DFT (PBEsol) predicts that ordered Ga0.2Al0.8Sb (space group I-4) has an average volume per atom of 29.1 A^3/atom.
DFT (PBEsol) gives BaLaPd2Sb2 (space group P-3m1) a c33 of 83.04 GPa, a c44 of 28.80 GPa, a Hill-averaged Poisson ratio of 0.339, a speed of sound (longitudinal, polycrystalline) of 3.711 km/s, a transverse elastic wave velocity in the polycrystal of 1.830 km/s and a Θ_D (elastic) of 204.3 K.
PET-OMAD-S (machine-learned potential) predicts that LiBeP (space group F-43m) has a heat of formation of -0.51 eV/atom.
rVV10 gives ordered SnWS1.5Se2.5 (space group Pm) a compression modulus of 38 GPa.
r2SCAN meta-GGA gives Heusler TiCu2Al (+2% (110) biaxial strain) (remark: without LO-TO splitting) a highest-frequency Γ mode without LO–TO splitting of 304 cm⁻¹.
HSE06 hybrid DFT gives Au3Pd (space group P63/mmc) an average volume per atom of 16.9 A^3/atom.
Measurements on NiSe2 (Pa-3) find a volume of 17.67 Å³/atom (diffraction). r²SCAN+rVV10 predicts that NiSe2 (space group P-3m1) has an average volume per atom of 18.0 A^3/atom.
PET-OMat-S (machine-learned potential) gives ordered VTa0.5Nb0.5C2 (space group P2/m) a heat of formation of -0.49 eV/atom.
SG4 gives RbCaSbI6 (space group P312) an average volume per atom of 49.0 A^3/atom.
DFT (PBEsol) gives CsMg4P3 (space group P4/mmm) a c13 of 11.39 GPa, a c33 of 44.98 GPa, a c44 of 11.57 GPa, a Hill-averaged Poisson ratio of 0.225, a speed of sound (longitudinal, polycrystalline) of 4.699 km/s and a transverse elastic wave velocity in the polycrystal of 2.799 km/s.
GFN1-xTB (tight binding) gives ordered WS1.25Se0.75 (space group P3m1) (under an applied pressure of 0.5 GPa) (remark: doubtful: it relaxed to a cell whose proportions differ from the given one's by over 8%) an average volume per atom of 17.5 A^3/atom.
PET-OMat-S (machine-learned potential) gives Li2PbGeS4 (space group I-42m) an average volume per atom of 21.4 A^3/atom.
r2SCAN meta-GGA gives BaMg3 (space group Pmmm) a density of electronic states g(E) within roughly 0.2 eV on either side of the Fermi level of 0.691 states/eV per atom, a Drude ħω_p (rms average over x, y and z) of 4.960 eV and a product of resistivity and electron mean free path, averaged over directions of 14.33 10⁻¹⁶ Ω m².
HSE06 hybrid DFT predicts that Al2GaB2P5 (space group Cm) ([010] axis strained uniaxially by +4.5%) has a maximum distance from Ga to its first-shell neighbors of 2.351 Å and a mean transverse normal strain of -0.744 %.
r2SCAN meta-GGA gives Pb2HgSSe2 (space group P3m1) (remark: doubtful) a directional harmonic mean hole mass ⟨1/m_h*⟩⁻¹ of 0.261 m_e.
HSE06 hybrid DFT gives Ca4AgZn (space group P4/mmm) a density of electronic states g(E) within roughly 0.2 eV on either side of the Fermi level of 0.727 states/eV per atom.
vdW-DF-cx predicts that Ge2Sn (space group Imm2) has a density of electronic states g(E) within roughly 0.2 eV on either side of the Fermi level of 0.037 states/eV per atom.
DFT (PBEsol) gives Nb2VMn3Al6 (space group Imm2) a theoretical E_g of 0.29 eV.
DFT (PBEsol) predicts that ordered InP0.25As0.25Sb0.5 (space group P-42m) has an average volume per atom of 30.5 A^3/atom.
mBEEF predicts that Au2In (space group I4/mmm) (fixed Au2Al cell) has a density of electronic states g(E) within roughly 0.2 eV on either side of the Fermi level of 0.232 states/eV per atom and a ⟨v_F⟩ of 12.68 10⁵ m/s.
HSE06 hybrid DFT gives Cd3Sb2 (space group P-3m1) a theoretical E_g of 0.00 eV.
DFT (PBEsol) gives HfZrRh6 (space group P4/mmm) a density of electronic states g(E) within roughly 0.2 eV on either side of the Fermi level of 0.861 states/eV per atom, a Voigt–Reuss–Hill shear modulus of 126.2 GPa, an E_VRH of 322.6 GPa, a c11 of 437.4 GPa, a c12 of 105.7 GPa and a c13 of 186.8 GPa.
DFT (PBEsol) predicts that YScAlN3 (space group P3m1) ([1-100] axis strained uniaxially by +1.6%) has a frequency of the lowest Γ-point optical mode (negative values denote imaginary frequencies) of 142.0 cm⁻¹, a Tr(κ_L)/3 at room temperature of 7.026 W/(m·K), a lattice thermal conductivity perpendicular to the c axis at room temperature of 7.223 W/(m·K), a κ_ph ∥ c at room temperature of 6.633 W/(m·K) and a mean phonon thermal conductivity κ_ph at room temperature, excluding phonon-isotope scattering of 7.027 W/(m·K).
r2SCAN meta-GGA gives W6MoRh (space group Cmmm) a density of electronic states g(E) within roughly 0.2 eV on either side of the Fermi level of 0.871 states/eV per atom.
BLYP predicts that ordered Cu5Sn0.5Ge0.5 (space group C2/m) (under an applied pressure of 1.5 GPa) has a density of electronic states g(E) within roughly 0.4 eV on either side of the Fermi level of 0.279 states/eV per atom.
r2SCAN meta-GGA predicts that Ba4SrAu2S7O (space group Cm) (+3% (100) biaxial strain) has a frequency of the lowest Γ-point optical mode (negative values denote imaginary frequencies) of 44.54 cm⁻¹.
HSE06 hybrid DFT predicts that Cu2CdTiSTe3 (space group Cm) has a theoretical E_g of 0.95 eV.
PET-MAD-S 1.6 (machine-learned potential) predicts that CsSrH2F (space group P4/mmm) (under an applied pressure of 0.5 GPa) (remark: without LO-TO splitting) has a highest-frequency Γ mode without LO–TO splitting of 1096 cm⁻¹.
DFT (PBEsol) predicts that Na2CaSnSTe3 (space group Cm) has a conduction-band effective mass of 0.39 m_e.
r²SCAN+D3(BJ)-ATM predicts that SbSeO (space group I4/mmm) has an average volume per atom of 19.0 A^3/atom.
PET-MAD-S 1.6 (machine-learned potential) gives ordered Ba0.5Sr0.5PtGe3 (space group Amm2) ([001] axis strained uniaxially by -1%) an average volume per atom of 21.1 A^3/atom.
HSE06 hybrid DFT predicts that Sr3AsCl3 (space group Pm-3m) has a theoretical E_g of 2.46 eV.